With SevenNet-l3i5 (machine-learned potential), we obtain for Y$_{2}$AlN$_{3}$ (R3) a V/N of 15.4 Å³/atom. Calculations on GeSi$_{2}$S$_{6}$ (C222) with GGA-PBE yield a V/N of 28.1 Å³/atom. Calculations on TiMoS$_{4}$ (P$\bar{6}$m2) with GFN1-xTB (tight binding) (remark: doubtful: it relaxed to a cell whose proportions differ from the given one's by over 8%) yield a V/N of 17.6 Å³/atom. With GGA-PBEsol, we obtain for P2O2Te (I4/mmm) a V/N of 13.8 Å³/atom. With GGA-PBEsol, we obtain for MoRu (P4/mmm) a V/N of 14.3 Å³/atom. With GGA-PBE, we obtain for Nb$_{2}$CuCo (P4/mmm) (-3% uniaxial deformation along [110]) a V/N of 14.6 Å³/atom. With GFN1-xTB (tight binding), we obtain for Co$_{2}$Ni$_{3}$Si$_{10}$ (I4/mmm) ((001) biaxial strain, ε = -3%) a V/N of 14.6 Å³/atom. With PET-MAD-S 1.6+D3(BJ) (machine-learned potential), we obtain for sodium nitrate (NaNO$_{3}$) (R3m) a V/N of 11.5 Å³/atom. In the lab, NaNO3 (R-3c) shows a volume of 12.69 Å³/atom (diffraction). With PET-OMAD-S (machine-learned potential), we obtain for ordered CdSnAs$_{0.5}$P$_{1.5}$ (Pc) a V/N of 25.8 Å³/atom. Calculations on AuSn$_{8}$Sb (C222) with r²SCAN yield a V/N of 27.6 Å³/atom. Calculations on Au4AlGa3O8 (P-3m1) with GGA-PBE yield a V/N of 12.3 Å³/atom. Calculations on PtNiGeSi (P2$_{1}$/m) ((100) biaxial strain, ε = -0.75%) with PET-OMAD-S (machine-learned potential) yield a V/N of 13.9 Å³/atom. Calculations on Hf$_{2}$MoN$_{3}$ (Immm) with GGA-PBE yield a V/N of 11.2 Å³/atom. With MACE-MPA-0 (machine-learned potential), we obtain for InAuAl$_{2}$P$_{4}$ (Pmm2) (-1.6% uniaxial deformation along [010]) a V/N of 22.1 Å³/atom. Calculations on face-centered cubic palladium with revTPSS yield a V/N of 14.6 Å³/atom. Experiment gives it a volume of 14.75 Å³/atom (diffraction). Calculations on Ba$_{2}$NiMoSe$_{6}$ (Fm$\bar{3}$m) (external pressure of 3 GPa) with GGA-PBEsol yield a V/N of 23.0 Å³/atom. Calculations on silicon carbide (SiC) (P6$_{3}$/mmc) with WC yield a V/N of 8.5 Å³/atom. Experimentally, SiC (R3m) has a volume of 10.33 Å³/atom (diffraction). Calculations on ordered Ge$_{0.25}$Si$_{0.75}$O$_{2}$ (P$\bar{4}$) ((001) biaxial strain, ε = +1.6%) with rigid-ion Morse (force field) (remark: doubtful) yield a V/N of 18.1 Å³/atom. Calculations on ordered PbCd$_{1.5}$Zn$_{0.5}$Se$_{3}$ (P4/mmm) (external pressure of 2 GPa) with r²SCAN yield a V/N of 23.9 Å³/atom. With PET-MAD-S 1.6 (machine-learned potential), we obtain for TaSb$_{2}$VO$_{10}$ (Amm2) ((010) biaxial strain, ε = +1.5%) a V/N of 16.2 Å³/atom. Calculations on NiPb$_{3}$P$_{4}$ (I$\bar{4}$2m) (external pressure of 4 GPa) with PET-OMat-S (machine-learned potential) yield a V/N of 24.4 Å³/atom. With rev-vdW-DF2, we obtain for Ga$_{2}$SbBr (P$\bar{6}$m2) (remark: doubtful) a V/N of 30.0 Å³/atom. With PET-OMat-S (machine-learned potential), we obtain for zinc-blende tin carbide a V/N of 16.4 Å³/atom. With AM05, we obtain for TaAg (Cmmm) a V/N of 17.1 Å³/atom.